Q: What does HSE give for VCsF3 [Pm-3m, cubic]?
A: The largest atomic moment is 2.34 μB, the magnetisation is 0.00 T and the lead of parallel spins over the best other order is -24 meV per magnetic atom.

Q: What does r²SCAN give for hcp Re [P6_3/mmc, hexagonal]?
A: The volume is 15 Å³/atom.
In the lab, Re (P63/mmc) shows a volume of 14.71 Å³/atom (diffraction).

Q: What does r²SCAN+rVV10 give for Y2AsI2 [P-3m1, trigonal]?
A: The volume is 32 Å³/atom.

Q: What does r²SCAN give for GaTaO3 [R3m]?
A: The volume is 13 Å³/atom.

Task: estimate the r²SCAN result for RuNaO3 [Im-3, cubic].
Answer: largest atomic moment 1.30 μB, magnetisation 0.00 T and lead of parallel spins over the best other order -146 meV per magnetic atom

Task: estimate the r²SCAN, with a core hole result for ScWC2 [P63/mmc] (element: W).
Answer: mean W 4f7/2 binding energy with a core hole 31.32 eV and range of the W 4f7/2 binding energies over the sites 0.00 eV

Task: estimate the r²SCAN+U result for Na4MnOF4 [Cm].
Answer: density 3.29 g/cm³ and energy above competing phases 37 meV/atom

Q: What does HSE give for Nb3Ra2RbO10 [P1, triclinic]?
A: The magnetic moment is 0.0 μB/atom.

Task: estimate the HSE result for LiMnFeF6 [R3].
Answer: volume 12 Å³/atom

Q: What does r²SCAN give for Cu14Pt3Y2 [R32, rhombohedral]?
A: The calculated band gap is 0.0 eV.

Task: estimate the r²SCAN+rVV10 result for Ag2Tl2ICl3 [Fmm2, orthorhombic].
Answer: formation energy -0.8 eV/atom

Q: What does HSE give for Bi2BaO6 [P-31m, trigonal]?
A: The calculated band gap is 2.8 eV.
In the lab, Bi2BaO6 (P-31m) shows a band gap of 1.93 eV (PbSb2O6 type).

Task: estimate the r²SCAN result for AlMnSi [P4/nmm, tetragonal].
Answer: density 4.37 g/cm³, energy above competing phases 40 meV/atom, cohesive energy 4.11 eV/atom and states at Fermi level 0.30 per eV per atom

Task: estimate the GGA-PBE result for CoFeSc [P4_122, tetragonal].
Answer: formation energy -0.3 eV/atom

Q: What does r²SCAN give for BaCaZr2O6 [R32]?
A: The volume is 14 Å³/atom.

Q: What does r²SCAN+rVV10 give for Ag3AsS4 [Pmn2_1, orthorhombic]?
A: The density is 5.02 g/cm³, the energy above competing phases is 10 meV/atom and the cohesive energy is 3.24 eV/atom.

Task: estimate the GGA-PBE result for Cs2SiS3 [C2/m].
Answer: density 3.08 g/cm³, energy above competing phases -214 meV/atom and cohesive energy 3.69 eV/atom

Task: estimate the r²SCAN+rVV10 result for Cs2SbICl6 [Fm-3m].
Answer: volume 37 Å³/atom

Task: estimate the an optimally tuned hybrid (PBE-based) result for KNaAl2S4 [P21].
Answer: calculated excess of the least direct gap over the band gap, by the optimally tuned hybrid 0.00 eV, tuned share of exact exchange at short range 38.2 % and spread of the Wannier function that it's tuned on 1.98 Å²

Q: What does HSE give for Ag2LuBiS4 [R-3m]?
A: The calculated band gap is 1.5 eV.

Task: estimate the r²SCAN result for Be3Ni2 [I4/mmm, tetragonal].
Answer: magnetic moment 0.0 μB/atom

Q: What does r²SCAN+D4 give for BiSb [Cmc2_1, orthorhombic] (spin-unpolarized)?
A: The formation energy is 0.0 eV/atom.

Q: What does r²SCAN+U give for ReVCl6 [P31m, trigonal]?
A: The largest atomic moment is 2.23 μB and the magnetisation is 0.00 T.

Q: What does GGA-PBE give for Heusler SnCuNi2?
A: The formation energy is -0.1 eV/atom.

Q: What does DD-r²SCANH with spin-orbit coupling give for AgKF2 [I4_1/amd, tetragonal]?
A: The calculated band gap is 5.7 eV.

Q: What does r²SCAN give for Sr2NaNI2 [R-3m, rhombohedral]?
A: The formation energy is -1.3 eV/atom.

Task: estimate the r²SCAN+rVV10 result for CdNaRbSe2 [I-4m2, tetragonal].
Answer: magnetic moment 0.0 μB/atom

Q: What does r²SCAN give for Ca2AgBiS4 [P2/c]?
A: The calculated least direct gap is 1.25 eV.

Task: estimate the the learned potential PET-MAD, at its own relaxed structure and not DFT's result for ZrH3 [Pm-3n, cubic].
Answer: volume, as a learned potential alone relaxes it 6.86 Å³ per atom, formation energy, as a learned potential alone relaxes it -0.494 eV per atom and energy above rivals, as a learned potential alone relaxes it 45 meV per atom

Q: What does r²SCAN give for Al5Ni2Sc [I4/mmm, tetragonal]?
A: The volume is 14 Å³/atom.

Q: What does r²SCAN give for MgGa2 [P63/mmc]?
A: The density is 4.94 g/cm³, the energy above competing phases is -4 meV/atom, the cohesive energy is 2.61 eV/atom and the states at Fermi level is 0.23 per eV per atom.

Task: estimate the r²SCAN result for CoAs2 [P2_1/c, monoclinic].
Answer: formation energy -0.3 eV/atom
Experiment gives CoAs2 (P21/c) a formation enthalpy of -92.1 kJ/mol.